Computed values

At the CHGNet 0.3.0 (machine-learned potential) level, orthorhombic PtNi₂Al₃ (Fmm2, No. 42) (+1.2% uniaxial strain parallel to [100]) shows an average volume per atom of 13.7 Å^3/atom. At the PBE level, NiGa2O4 (R3m) (+0.75% uniaxial strain along [0001]) shows an average volume per atom of 10.6 Å^3/atom. At the PBE+D4 level, bcc elemental rubidium shows an average volume per atom of 86.6 Å^3/atom. Experimentally, Rb (Im-3m) has a volume of 88.14 Å³/atom (77 K, diffraction). According to MACE-MPA-0 (machine-learned potential), cubic Co₂SiO₄ (cobalt(II) orthosilicate) (Fd-3m, No. 227) (-1% uniaxial strain parallel to [001]) has an average volume per atom of 10.0 Å^3/atom. When unstrained Co2SiO4 (Pnma) is measured, the volume is 10.51 Å³/atom (55 K, diffraction). At the PBEsol level, hexagonal LaPd₅ (P6/mmm, No. 191) shows an average volume per atom of 18.0 Å^3/atom. In experiments on LaPd5 (P6/mmm), the volume is 17.97 Å³/atom (diffraction). According to PET-OMAD-S (machine-learned potential), trigonal Ag₂CuIn (P3m1, No. 156) has an average volume per atom of 17.2 Å^3/atom. At the rigid-ion Morse (force field) level, orthorhombic Si₂GeO₆ (C222, No. 21) (at 10 GPa) shows an average volume per atom of 13.9 Å^3/atom. At the PBE level, cubic PbTiO3 (Pm-3m) shows an average volume per atom of 12.5 Å^3/atom. In the lab, PbTiO3 (P4mm) shows a volume of 12.62 Å³/atom (298 K, diffraction). At the MACE-MPA-0 (machine-learned potential) level, tetragonal ordered Ge₀.₅Si₂.₅N₄ (I-4, No. 82) (+1% biaxial strain parallel to (001)) shows an average volume per atom of 10.1 Å^3/atom. At the RPBE level, rhombohedral ScAlO₃ (scandium orthoaluminate) (R3c, No. 161) shows an average volume per atom of 10.2 Å^3/atom. As measured, ScAlO3 (Pnma) has a volume of 9.30 Å³/atom (283 K, diffraction). According to PBE, tetragonal ordered Hg₀.₅Zn₀.₅Te (P-4m2, No. 115) (-1.5% uniaxial strain parallel to [001]) has an average volume per atom of 32.6 Å^3/atom. According to EAM (force field), Cu2Co3Ni3 (R-3m) has an average volume per atom of 11.4 Å^3/atom. At the r2SCAN+D3(BJ) level, trigonal Sb₃B₅N₈ (P3m1, No. 156) shows an average volume per atom of 11.7 Å^3/atom. At the PBE level, orthorhombic HfTa₂ZrSi₄ (Pmm2, No. 25) (+1% biaxial strain parallel to (001)) shows an average volume per atom of 17.2 Å^3/atom. At the PBEsol level, LaYS3 (P3m1) (+1% uniaxial strain along [11-20]) shows an average volume per atom of 24.0 Å^3/atom. According to MACE-MPA-0 (machine-learned potential), tetragonal ordered CdSe₀.₅Te₀.₅ (P4/mmm, No. 123) has an average volume per atom of 26.4 Å^3/atom. According to Stillinger-Weber (force field), wurtzite ZnS (P63mc) (-0.75% biaxial strain in the (10-10) plane) has an average volume per atom of 19.6 Å^3/atom. When unstrained ZnS (P63mc) is measured, the volume is 19.81 Å³/atom (diffraction). According to rigid-ion Morse (force field), tetragonal Ba₂TiSnO₆ (P4/mmm, No. 123) (at 8 GPa) has an average volume per atom of 12.8 Å^3/atom. At the PBEsol level, cubic Ag₂NiSn (F-43m, No. 216) (-1.5% uniaxial strain parallel to [001]) shows an average volume per atom of 16.0 Å^3/atom. At the PBE level, monoclinic Ni₃Sn₄ (C2/m, No. 12) shows an average volume per atom of 18.3 Å^3/atom. As measured, it has a volume of 17.86 Å³/atom (diffraction). At the r2SCAN+rVV10 level, cubic Ba₂PbTiO₆ (Fm-3m, No. 225) shows an average volume per atom of 14.0 Å^3/atom. At the r2SCAN level, orthorhombic ordered In₀.₅Ga₀.₅P (Pmn2₁, No. 31) (-0.75% biaxial strain parallel to (001)) shows an average volume per atom of 22.7 Å^3/atom. At the PBE level, Zn4ZrSb2As2 (P4/mmm) (+1.5% biaxial strain in the (001) plane) shows an average volume per atom of 23.4 Å^3/atom. According to PBEsol+D3, hexagonal NaBeSb (P6₃/mmc, No. 194) has an average volume per atom of 21.9 Å^3/atom. Experiment gives NaBeSb (P63/mmc) a volume of 23.10 Å³/atom (diffraction).